{"formula": "NaMnBi", "sg": "#129", "case": "-0.75% biaxial strain in the (110) plane", "xc": "LDA", "remark": "doubtful: the result may have an error that comes from the set-up or the analysis", "CBM effective mass [mₑ]": 1.23}
{"formula": "hcp Cu", "sg": "P63/mmc", "case": "+1% biaxial strain in the (0001) plane", "xc": "GFN1-xTB (tight binding)", "strain energy [meV atom⁻¹]": 0.995, "⟨σ∥⟩ (tension positive) [GPa]": 1.019}
{"formula": "BaSrHf2O6", "sg": "#123", "xc": "HSE06@PBE", "calculated bandgap energy [eV]": 5.45}
{"formula": "Ba3SnTi2O9", "sg": "#123", "case": "+1.6% uniaxial strain along [001]", "xc": "PBE", "harmonic average of the effective mass of holes over crystal directions [mₑ]": 1.293, "strain energy [meV atom⁻¹]": 2.149, "σ (uniaxial, tension positive) [GPa]": 3.255}
{"formula": "Al4As3Sb", "sg": "#160", "xc": "LDA", "remark": "doubtful", "ε∞ (isotropic average)": 10.54, "direction-averaged n(0)": 3.246}
{"formula": "Rb6GaAlO6", "sg": "Cm", "case": "-2.4% biaxial strain in the (001) plane", "xc": "PBE", "CBM effective mass [mₑ]": 0.37}
{"formula": "CuZnPI", "sg": "#25", "case": "at 1 GPa", "xc": "PBEsol", "calculated bandgap energy [eV]": 0.00}
{"formula": "fluorite-type CoSi2", "sg": "#225", "case": "+0.8% biaxial strain in the (001) plane", "xc": "r²SCAN", "volume per atom [Å³/atom]": 12.6, "measured": "unstrained CoSi2 (Fm-3m): volume 12.87 Å³/atom (diffraction)"}
{"formula": "InGaN2", "sg": "#115", "case": "+5.4% shear strain between [110] and [001]", "xc": "HSE06@PBE", "calculated bandgap energy [eV]": 1.26, "measured": "In0.5Ga0.5N (alloy, wurtzite, P63mc): band gap 1.75 eV (film, 295 K, optical absorption)"}
{"formula": "VS2", "case": "sheet, +0.75% uniaxial strain in its plane, at right angles to a shortest lattice vector", "xc": "LDA", "mean nearest-neighbour distance [Å]": 2.310, "z_max − z_min of the atomic positions [Å]": 2.926, "shortest S nearest-neighbour distance [Å]": 2.310, "d_max from S to its first coordination shell [Å]": 2.314, "resulting in-plane strain in the transverse direction [%]": -0.093}
{"formula": "Co2Mn", "sg": "I4/mcm", "xc": "PET-OMat-S (machine-learned potential)", "volume per atom [Å³/atom]": 11.1}
{"formula": "TaNb3Bi4", "sg": "#25", "xc": "PET-MAD-S 1.6 (machine-learned potential)", "lowest optical-branch frequency at the BZ center (negative for an imaginary mode) [cm⁻¹]": 41.77}